DFT results

formula & space group & theory & result & lab value \\
\hline
MgPt7 & Fm-3m & r²SCAN & formation energy per atom -0.36 eV per atom & formation enthalpy = -211.2 kJ/mol (powder, 298 K, solution calorimetry in liquid tin) \\
Zn3AlO4 & I-42m & GGA-PBEsol & formation energy per atom -1.74 eV per atom & - \\
CaBr2Cl2 & P-1 & rVV10 & computed band gap E_g 2.31 eV & - \\
ZnSbI & Cmcm & PET-OMat-S+D3(BJ) (machine-learned potential) & frequency of the lowest Γ-point optical mode (negative values denote imaginary frequencies) 30.33 1/cm & - \\